ferberite (FeWO₄) by vdW-DF3-opt2 → lattice constant a 4.663 Å, lattice constant b 5.678 Å, lattice constant c 4.949 Å, cell angle β 89.31 degrees; vs experiment: a = 4.742, b = 5.716, c = 4.971 Å (single crystal, 300 K, single-crystal XRD, on the paper's own axes)
rutile CrO2 (space group P42/mnm) by PBE → formation energy -1.91 eV per atom; vs experiment: formation enthalpy -581.2 kJ/mol